Computed values

Crystal; Symmetry; Case; Theory; Result; experimental value
MoOF2; P4/mmm, no. 123; P = 3 GPa; LDA; "density of states within about 0.2 eV of the Fermi energy 0.677 states/eV per atom; average electron speed at the Fermi level 4.192 10⁵ m/s"; -
Ta4O5S5; P-1, no. 2; -; SevenNet-0 (machine-learned potential); "isotropic shear modulus μ (Hill approximation) 14.56 GPa; modulus of elasticity (Hill average) 38.99 GPa; polycrystalline Poisson's ratio ν (Hill average) 0.339; polycrystalline longitudinal sound velocity 3.505 km s⁻¹; polycrystalline transverse sound velocity 1.729 km s⁻¹; Θ_D (elastic) 201.8 K"; -
BiPd; P6_3/mmc, no. 194; -; GGA-PBEsol; "lattice constant a 4.253 angstrom; unit cell dimension c 5.648 angstrom; D_calc 11.84 g/cm3; average nearest-neighbor distance 2.828 angstrom"; a = 4.23, c = 5.69 Å (sobolevskite), density = 11.88 g/cm³ (sobolevskite, X-ray density)
CsS2; I4/mmm; -; r²SCAN; lowest optical-branch frequency at the BZ center (negative for an imaginary mode) 100.1 cm^-1; -
YMnCo; Imma; -; GGA-PBEsol; longest Co bond length in the first coordination shell 2.981 angstrom; -
SnSi3C4; P-43m, no. 215; +0.5% biaxial strain parallel to (111); GGA-PBEsol; volume 11.7 A^3/atom; -
MgZnAl4O8; F-43m; -; GGA-PBEsol; volume 9.5 A^3/atom; -
ScNbPt2; Amm2, no. 38; -; MACE-MPA-0 (machine-learned potential); K_0 154 GPa; -
Al8Te3Se3S2; Pm, no. 6; -; PBE0@PBE; computed E_g 2.24 eV; -
GaAlNAs; Pmm2, no. 25; +3.6% shear, axes [001] and [100]; LDA; "density of states within about 0.2 eV of the Fermi energy 0.149 states/eV per atom; strain energy E_s 4.871 meV per atom; shear stress τ 2.761 GPa"; -
MnPtTe2; P-3m1; +0.75% uniaxial strain along [11-20]; GGA-PBE; average transverse strain -0.315 %; -
NbTaCo4; F-43m, no. 216; -; GGA-PBE; density of states within about 0.2 eV of the Fermi energy 1.528 states/eV per atom; -
HfTiSi2O8; Pm, no. 6; -; GGA-PBE; volume 9.8 A^3/atom; -
MgZnO2; P-6m2, no. 187; -1.5% biaxial strain parallel to (10-10); PET-OMAD-S (machine-learned potential); volume 11.1 A^3/atom; -
Ti2Ge2TeO; P4mm, no. 99; -; GGA-PBE; enthalpy of formation -0.66 eV per atom; -
L12 CoNi3; Pm-3m, no. 221; -; GGA-PBEsol; magnetic moment 0.90 μB/atom; CoNi3 (alloy, Fm-3m): saturation moment per atom = 0.9625 μB (magnetic induction)